wurtzite indium arsenide (P6$_{3}$mc, hexagonal) by PBEsol (remark: without LO-TO splitting) -> ω$_{max}$(Γ) 211 cm⁻¹ [experiment: InAs (P63mc): highest zone-centre phonon 217.2 cm⁻¹ (nanostructure, 78 K, Raman scattering)]
Li$_{6}$PBi (P$\bar{6}$m2, hexagonal), -0.75% biaxial strain parallel to (0001) by PBE (remark: without LO-TO splitting) -> ω$_{max}$(Γ) 471 cm⁻¹
titanium nitride by PET-OMat-S (machine-learned potential) (remark: without LO-TO splitting) -> ω$_{max}$(Γ) 486 cm⁻¹
HfSSe (P2/m, monoclinic), +3% biaxial strain parallel to (100) by PBE+D3(BJ) (remark: without LO-TO splitting) -> ω$_{max}$(Γ) 299 cm⁻¹
NiO (Fm-3m) by rigid-ion Morse (force field) (remark: not the ground state; without LO-TO splitting) -> ω$_{max}$(Γ) 356 cm⁻¹ [experiment: highest zone-centre phonon 399 cm⁻¹ (at room temperature, by infrared reflectivity, on a single crystal)]
Sn$_{3}$HfO$_{8}$ (Cmmm, orthorhombic) by r2SCAN (remark: without LO-TO splitting) -> ω$_{max}$(Γ) 778 cm⁻¹
AuZn2 (I4/mmm), +2.25% uniaxial strain along [110] by PBEsol (remark: without LO-TO splitting) -> ω$_{max}$(Γ) 180 cm⁻¹
ordered Al$_{0.75}$Ga$_{0.25}$N (Pm$\bar{3}$m, cubic), +2.25% biaxial strain in (001), no Poisson relaxation by PBEsol (remark: without LO-TO splitting) -> ω$_{max}$(Γ) 659 cm⁻¹
Sn2SiGe3N8 (Cm) by PET-OMAD-S (machine-learned potential) (remark: without LO-TO splitting) -> ω$_{max}$(Γ) 863 cm⁻¹
Cd$_{3}$SnSe$_{3}$Te (P3m1, trigonal) by r2SCAN (remark: without LO-TO splitting) -> ω$_{max}$(Γ) 178 cm⁻¹
ordered Si$_{0.5}$Ge$_{0.25}$Sn$_{0.25}$ (P$\bar{4}$m2, tetragonal), +2% biaxial strain parallel to (001) by LDA (remark: without LO-TO splitting) -> ω$_{max}$(Γ) 367 cm⁻¹
RuNiSi (F-43m) by PET-OMat-S (machine-learned potential) (remark: without LO-TO splitting) -> ω$_{max}$(Γ) 276 cm⁻¹
Co$_{2}$ZrSi$_{2}$ (I4/mmm, tetragonal), -1.5% axial strain in the [110] direction by SevenNet-0 (machine-learned potential) (remark: without LO-TO splitting) -> ω$_{max}$(Γ) 452 cm⁻¹
rutile germanium dioxide, pressure: 9 GPa by rigid-ion Morse (force field) (remark: without LO-TO splitting) -> ω$_{max}$(Γ) 1016 cm⁻¹ [experiment: GeO2 (rutile, P42/mnm) at ambient pressure: highest zone-centre phonon 870 cm⁻¹ (single crystal, nonpolarized backscattering Raman)]
In$_{2}$AlN$_{2}$As (Imm2, orthorhombic) by LDA (remark: without LO-TO splitting) -> ω$_{max}$(Γ) 669 cm⁻¹
ordered Mg$_{0.4}$Cd$_{0.2}$Zn$_{0.4}$Te (Imm2, orthorhombic) by PBEsol (remark: without LO-TO splitting) -> ω$_{max}$(Γ) 293 cm⁻¹
HfWO$_{5}$ (Pm, monoclinic) by MACE-MPA-0 (machine-learned potential) (remark: without LO-TO splitting) -> ω$_{max}$(Γ) 836 cm⁻¹
SrHgPI (Pmm2, orthorhombic), using the SrHgPBr cell parameters by r²SCAN+D3(BJ)-ATM (remark: without LO-TO splitting) -> ω$_{max}$(Γ) 352 cm⁻¹
ordered Hg$_{0.25}$Zn$_{0.75}$S (Pm, monoclinic), +2% biaxial strain parallel to (010) by r2SCAN (remark: without LO-TO splitting) -> ω$_{max}$(Γ) 329 cm⁻¹
hcp iridium (P6$_{3}$/mmc, hexagonal) by PBE (remark: without LO-TO splitting) -> ω$_{max}$(Γ) 199 cm⁻¹
HfTiO4 (I-4m2), +2% uniaxial strain along [001] by PBEsol (remark: without LO-TO splitting) -> ω$_{max}$(Γ) 689 cm⁻¹
Ca$_{6}$ZrO$_{8}$ (Fm$\bar{3}$m, cubic) by SevenNet-0 (machine-learned potential) (remark: without LO-TO splitting) -> ω$_{max}$(Γ) 587 cm⁻¹
HfNb4N5 (I4/mmm) by MACE-MPA-0 (machine-learned potential) (remark: without LO-TO splitting) -> ω$_{max}$(Γ) 557 cm⁻¹
InScO$_{3}$ (R32, rhombohedral) by PBEsol (remark: without LO-TO splitting) -> ω$_{max}$(Γ) 611 cm⁻¹